CdPbSeTe (P4/nmm), at a pressure of 4 GPa by PBEsol+D3(BJ) => calculated band gap 0.00 eV
CrIr₇ (Fm3̄m), (111)-plane biaxial strain: +3%, cell clamped out of plane by GGA-PBEsol => calculated band gap 0.00 eV
C₄H₃BrN₂ (P2₁/c), at a pressure of 6 GPa by HSE06+D3(BJ) => calculated band gap 4.05 eV
cubic BaZrO3 (Pm-3m), -1% biaxial strain in the (110) plane by HSE => calculated band gap 4.67 eV; vs measured: unstrained BaZrO3 (perovskite, Pm-3m): band gap = 5.0 eV (powder, optical spectroscopy)
CaTa₇O₉ (P4/mmm), using the BaTa₇O₉ cell parameters by HSE => calculated band gap 0.00 eV
ZrNiGe4 (P4/mmm), +2% biaxial strain in the (001) plane by MS2 => calculated band gap 0.00 eV
Mg₂GdAg (I4/mmm) by PBEsol+SOC => calculated band gap 0.00 eV
AISe (P4₂/m), uniaxial strain ε = +0.5% along [100] by HSE => calculated band gap 3.21 eV; vs measured: unstrained AgInSe2 (I-42d): band gap = 1.18 eV
PdNi₃ (C2/m), spin polarisation off by HSE => calculated band gap 0.00 eV
K₂TaAlO₆ (Fm3̄m), uniaxial strain ε = -3% along [001] by HISS => calculated band gap 0.00 eV
C₁₀H₁₂Br₂CuN₄O₂ (P1̄), at a pressure of 4 GPa by GW (G0W0 from r²SCAN) => calculated band gap 2.83 eV
SrPbSn₂O₆ (I4̄2m), +3% isotropic strain within the (100) plane by LAK => calculated band gap 2.08 eV
Pd₂P (Cmc2₁) by GGA-PBEsol => calculated band gap 0.00 eV
PbNiC₂O₆ (R3̄m), at a pressure of 5 GPa by HSE (remark: doubtful: the k-points may have missed a band edge, or a crossing of bands) => calculated band gap 4.49 eV
Cs₄Pb₄I₃Cl₉ (Pm), +1% isotropic strain within the (100) plane by r²SCAN => calculated band gap 2.99 eV
Sn2OF2 (P42/nmc) by LDA => calculated band gap 2.01 eV
disodium disulfide (Cmce) by GLLB-SC => calculated band gap 3.73 eV
C11b Cr₂Al (I4/mmm), uniaxial strain ε = +0.5% along [001] by r²SCAN+rVV10 => calculated band gap 0.00 eV
RuPt₃ (P4/nmm), at a pressure of 2.5 GPa by r²SCAN => calculated band gap 0.00 eV
BaSrMn₄O₈ (P3̄1m) by GGA-PBEsol => calculated band gap 0.00 eV
Cs3K2AgSb2 (R-3m), -3.6% biaxial strain in the (10-10) plane by GW (G0W0 from r²SCAN) => calculated band gap 2.11 eV
Zr₃Si₄C₇ (R3m) by HSE => calculated band gap 1.40 eV
Hg₂PbBi₅ (Cm), +1.6% isotropic strain within the (010) plane by WC => calculated band gap 0.00 eV
Cs₂MgBr₂Cl₂ (I4/mmm) by HSE => calculated band gap 5.45 eV
Ba₃Nb₂O₈ (R3̄m), using the Sr₃Nb₂O₈ cell parameters by HSE => calculated band gap 6.33 eV
SnCl3F3Si (C2/m) by LDA => calculated band gap 3.00 eV
AuGaSTe (P3m1), using the InGaSTe cell parameters by r²SCAN+rVV10 => calculated band gap 0.00 eV
Fe3Pt (P4/mmm) by AM05 => calculated band gap 0.00 eV
CaNiF₆ (R3̄), +3.6% isotropic strain within the (112̄0) plane by HSE => calculated band gap 4.27 eV
TaCoSe₂ (P2₁/c), at a pressure of 6 GPa by r²SCAN+D3(BJ) => calculated band gap 0.00 eV
AgAu₂In (Cmc2₁) by HISS+SOC => calculated band gap 0.00 eV
SrCaMgGa₇ (P4̄m2) by LDA => calculated band gap 0.00 eV